formula & space group & observed & functional & ΔH$_{f}$ [eV per atom] \\
\hline
BaMg$_{2}$(PO$_{4}$)$_{2}$ & P-3 & - & r2SCAN meta-GGA & -2.94 \\
chalcopyrite ZnSnAs$_{2}$ & - & formation enthalpy -58.6 kJ/mol, or -0.152 eV/atom & r2SCAN+rVV10 & -0.25 \\
Ca$_{4}$Ni$_{2}$RhC$_{5}$ & C2/m & - & r2SCAN meta-GGA & -0.28 \\
Fe$_{3}$Pd$_{8}$ & C2/m & - & r2SCAN meta-GGA & -0.15 \\
ScMg$_{2}$Zn & F-43m & - & r2SCAN meta-GGA & -0.15 \\
LiInAs2O7 & C2 & - & r2SCAN meta-GGA & -1.65 \\
BaCd & Pm-3m & - & revTPSS & -0.26 \\
Be$_{4}$SbO$_{7}$ & F-43m & - & r2SCAN meta-GGA & -2.35 \\
CoBe & Pm-3m & - & r2SCAN meta-GGA & -0.17 \\
TiCu$_{4}$Al & Cmmm & - & r2SCAN meta-GGA & -0.22 \\
Fe$_{8}$O$_{9}$ & P-1 & - & r2SCAN+U & -1.48 \\
RbNaZrS$_{3}$ & C2/c & - & r2SCAN+rVV10 & -1.70 \\
SrO$_{3}$ & Aea2 & - & r2SCAN meta-GGA & -1.51 \\
LiCuO & I4/mmm & formation enthalpy -391.9 kJ/mol (powder, 298 K, oxide melt drop solution calorimetry) & r2SCAN meta-GGA & -1.31 \\
ScZr$_{2}$N & Cmmm & - & GGA-PBEsol & -0.99 \\
Cs2GeTe4 & P21/c & - & HSEsol & -0.67 \\
CaP & P-62m & - & r2SCAN+rVV10 & -1.29 \\
AgCuF$_{3}$ & P2$_{1}$/c & - & r2SCAN+U+rVV10 & -1.60 \\
Cs4InI5 & I4 & - & r2SCAN+rVV10 & -1.49 \\
Cu$_{2}$NiSiO$_{5}$ & C2/m & - & r2SCAN meta-GGA & -1.56 \\
Pb$_{3}$CrS$_{5}$ & P6$_{3}$/mcm & - & r2SCAN meta-GGA & -0.61 \\
TmFeO3 & Pnma & - & r2SCAN+U & -2.93 \\
GdPdZn$_{2}$ & Cmcm & - & r2SCAN meta-GGA & -0.59 \\
Nd$_{3}$Pt$_{8}$Ga$_{3}$ & C2/m & - & r2SCAN meta-GGA & -1.04 \\
CoRu$_{7}$ & P-6m2 & - & r2SCAN meta-GGA & 0.08 \\
MoRu$_{4}$Ga$_{3}$ & I4/mmm & - & r2SCAN meta-GGA & -0.34 \\
InVO$_{2}$ & C2/m & - & r2SCAN+U & -1.93 \\
A15 Ti3Ir & Pm-3n & - & GGA-PBEsol & -0.58 \\
LaBi$_{5}$O$_{9}$ & Cm & - & r2SCAN+rVV10 & -1.70 \\
Sr(OH)2·H2O & Pmc21 & formation enthalpy -302.3 kcal/mol for Sr(OH)2(H2O), or -1.639 eV/atom (298 K) & r2SCAN+rVV10 & -1.68 \\
FeUO$_{4}$ & Pca2$_{1}$ & FeUO4 (Pbcn): formation enthalpy -1600 kJ/mol (powder, oxide melt solution calorimetry) & r2SCAN+U & -2.76 \\
Cs$_{2}$AgF$_{4}$ & Cmce & - & r2SCAN meta-GGA & -2.33 \\